Calculated properties

elpasolite Cs2KGaF6 by LDA (VWN) -> computed bandgap 6.13 eV
intermetallic LiGa3 (Pm-3m, cubic) by hybrid DFT (HSE06) -> computed bandgap 0.00 eV
Cs2K2CdAsP (R-3m, rhombohedral), ordered, space group R-3m, 100% unlike pairs by MS1 -> computed bandgap 1.10 eV
barium silver aluminum telluride (BaAg2AlTe4) (I-42m, tetragonal), in the BaAg2AlSe4 lattice by HISS -> computed bandgap 0.00 eV
yttrium cobalt germanide (YCoGe2) (Cmcm, orthorhombic) by hybrid DFT (HSE06) -> computed bandgap 0.00 eV
In2Ga2P3As (R3m, rhombohedral) by hybrid DFT (HSE06) -> computed bandgap 1.27 eV
tantalum titanium carbide (TaTi2C) (Cmmm, orthorhombic) by AM05 -> computed bandgap 0.00 eV
intermetallic InMn2Rh3 (P4/mmm, tetragonal) by r²SCAN+SOC -> computed bandgap 0.00 eV
MgZn5Se2Te4 (P3m1, trigonal), ε_biax = +1.2% in the (0001) plane by DD-RSH-CAM -> computed bandgap 1.94 eV
potassium bismuth tin oxide (KBiSn2O6) (R3, rhombohedral) by hybrid DFT (HSE06) -> computed bandgap 3.17 eV
PbB2ZrO6 (R-3, rhombohedral), 12 GPa by hybrid DFT (HSE06) -> computed bandgap 5.10 eV
Ti2Al2C3 (C2/m), on the lattice of Hf2Al2C3 by OFR2 -> computed bandgap 0.00 eV
sodium lithium zinc sulfide (NaLiZnS2) (Cm, monoclinic), in the NaLiMnS2 lattice by GW (G0W0@HSE06) -> computed bandgap 3.82 eV [experimental value: unstrained NaLiZnS2 (alloy, P-3m1): band gap 3.41 eV (UV-Vis transmission)]
gold chromium telluride (AuCrTe2) (Cm, monoclinic), in the AgCrTe2 lattice by hybrid DFT (HSE06) -> computed bandgap 0.00 eV
intermetallic Sr4AuZn3 (Pmm2, orthorhombic), ε_biax = -1% in the (001) plane by HISS+SOC -> computed bandgap 0.00 eV
TaWRh4Ni2 (C2) by GAM -> computed bandgap 0.00 eV
intermetallic Hf5AlRh4 (P4/mmm, tetragonal) by BEEF-vdW -> computed bandgap 0.00 eV
intermetallic YNiSn2 (Cmcm, orthorhombic), in the YNiGe2 lattice by SG4 -> computed bandgap 0.00 eV
Si4AsN3O2 (P1, triclinic), ordered, space group P1, 46% unlike pairs by GW (G0W0@HSE06) -> computed bandgap 5.32 eV
scandium tin bismuth telluride (Sc4SnBiTe2) (P2/m, monoclinic) by hybrid DFT (HSE06) -> computed bandgap 0.00 eV
MoCr4Ga (F-43m) by hybrid DFT (HSE06) -> computed bandgap 0.00 eV
In3NAsSb (Cm, monoclinic), ordered, space group Cm, 67% unlike pairs by hybrid DFT (HSE06) -> computed bandgap 0.00 eV
SrSiF6 (R-3) by sX-LDA -> computed bandgap 10.08 eV
C4H4Cl2HgN2O (P21/c), at 1.5 GPa by DSH+SOC -> computed bandgap 5.28 eV
Ga2SiO5 (Pnma, orthorhombic) by hybrid DFT (HSE06) -> computed bandgap 5.39 eV
SrPS4 (P-1, triclinic) by DD-PBE0 -> computed bandgap 3.37 eV
C14H12Cl6Si2 (P-1) by HSE06+D3 -> computed bandgap 5.21 eV
GaInB6N8 (Pmm2, orthorhombic), 1 GPa by rev-vdW-DF2 -> computed bandgap 0.62 eV
Rb6H4ClF (C2/m) by evGW0@r²SCAN -> computed bandgap 6.13 eV
Cs2NiTeO6 (P-3m1), at 16 GPa by evGW@r²SCAN -> computed bandgap 4.86 eV
Zr2N2Te (Immm) by hybrid DFT (HSE06) -> computed bandgap 1.11 eV
Cs2TlPO4 (Imm2, orthorhombic) by hybrid DFT (HSE06) -> computed bandgap 4.82 eV